Calculated properties

| Compound | Symmetry | System | Method | Remark | Result | measured |
|---|---|---|---|---|---|---|
| MnFeCo6Si8 | R3 | - | revPBE | - | density of states within about 0.4 eV of the Fermi level 0.597 states/eV per atom; spin polarisation near the Fermi level -27.31 %; largest spin moment on one atom 0.518 μB | - |
| NbSeSBr2 | Cm | - | PET-OMAD-S+D3(BJ) (machine-learned potential) | - | bulk modulus 35 GPa | - |
| ZrAsBr | P3m1 | sheet, 3 layers | r2SCAN | doubtful | ionization potential 3.84 eV | - |
| BN (110) | No. 216 | 7.7 Å film | PBE | - | mean distance to the nearest neighbour 1.516 Å; distance between the film's outermost nuclei 6.400 Å; shortest distance between two atoms 1.460 Å | - |
| BaTaSbO6 | P312 | (11-20) surface, 8.1 Å film | HSE06@PBE | - | ionization potential 8.54 eV | - |
| Hf3ZrO8 | Pmm2 | V substituting for Hf (site 1 of 2), 1 in 6 | LDA | doubtful | net spin moment of the cell 1 μB | - |
| Si$_{4}$SnGe$_{3}$ | No. 42 | - | PET-OMat-S (machine-learned potential) | - | shear modulus (Hill average) 44.89 GPa; Young's modulus (Hill average) 110.0 GPa; energy of mixing from SiGe and SiSn in the Pmma structure 7.922 meV/atom | - |
| Al$_{3}$ZnC$_{3}$ | No. 160 | Cd substitutional on Zn, 25% Cd | PBEsol | doubtful | density of states within about 0.4 eV of the Fermi level 0.394 states/eV per atom | - |
| GeSi2N4 | I-42d | - | GFN1-xTB (tight binding) | - | volume 10.9 Å³/atom | - |
| In2TeSe | Cm | sheet, 1 layer | HSE06@PBE | - | calculated smallest direct gap 2.157 eV | - |
| HfZrO4 | I-4m2 | - | PBEsol+U | doubtful | hole mass (harmonic mean over directions) 1.886 m_e | - |
| P-AuBr | - | nanosheet, 1 layer | MS2 | - | electron affinity 3.19 eV | - |
| fluorite CaF$_{2}$ (111) | - | 9.6 Å film | HSE06@PBE | - | ionization potential 9.84 eV | CaF2 (Fm-3m): ionisation energy 11.96 eV (printed as work function, counted from valence band top) |
| Al$_{2}$CuIr | No. 123 | - | PBE | doubtful: it includes the strain energy of another functional's geometry | formation energy -0.55 eV/atom | - |
| GaInSe$_{2}$ | - | nanosheet | PBEsol | - | electron affinity 4.04 eV | - |
| 2H-TaS$_{2}$ | No. 194 | - | r2SCAN | doubtful: it includes the strain energy of another functional's geometry | formation energy -1.20 eV/atom | formation enthalpy -354 kJ/mol (powder, Kubaschewski's thermochemical tables) |